DFT results

[PBEsol-1/2] Bi4GeTe7 (P-3m1, #164), using the r2SCAN-rVV10 relaxed structure: calculated band-gap energy = 1.31 eV; vs experiment: band gap = 0.21 eV (electrical resistivity)
[DFT-HSE06] Bi2Mo3O12 (P21/c), on the r2SCAN structure: calculated band-gap energy = 3.69 eV; vs experiment: band gap = 2.88 eV
[HISS] Ag2In2GeSe6 (Cc, #9), using the r2SCAN-rVV10 relaxed structure: calculated band-gap energy = 1.73 eV; vs experiment: optical gap = 1.59 eV (single crystal, 200 K)
[an optimally tuned hybrid with spin-orbit coupling] KIn(TeO3)2 (Pnma, #62), with r2SCAN cell and atomic positions: calculated band-gap energy = 4.91 eV
[r2SCANh] spessartine garnet Mn3Al2Si3O12: calculated band-gap energy = 5.03 eV
[HSE06+D3] arsenous iodide (R-3, #148): calculated band-gap energy = 2.77 eV; vs experiment: band gap = 2.31 eV (90 K, indirect, optical absorption)
[HSE06 with spin-orbit coupling] scheelite-type calcium molybdenum oxide (I41/a, #88), with r2SCAN cell and atomic positions: calculated band-gap energy = 4.88 eV; vs experiment: band gap = 3.79 eV (tetragonal scheelite, powder, UV-vis diffuse reflectance)
[AM05] RbPb2Cl5 (P21/c, #14): calculated band-gap energy = 3.63 eV; vs experiment: band gap = 4.83 eV (monoclinic)
[G0W0@r2SCAN] alpha-sodium metathioantimonite, with r2SCAN cell and atomic positions: calculated band-gap energy = 2.02 eV; vs experiment: optical gap = 1.73 eV (at room temperature, by diffuse reflectance, on a powder)
[DFT-PBEsol] cochromite (cobalt(II) chromite): calculated band-gap energy = 0.25 eV; vs experiment: band gap = 2.5 eV (single crystal, 10 K, optical conductivity onset from reflectivity)
[DFT-HSE06] tetragonal thallium indium selenide (I4/mcm, #140), using the r2SCAN-rVV10 relaxed structure: calculated band-gap energy = 1.11 eV; vs experiment: band gap = 1.22 eV (single crystal, 300 K, indirect)
[BLYP] ScF3 (Pm-3m): calculated band-gap energy = 6.05 eV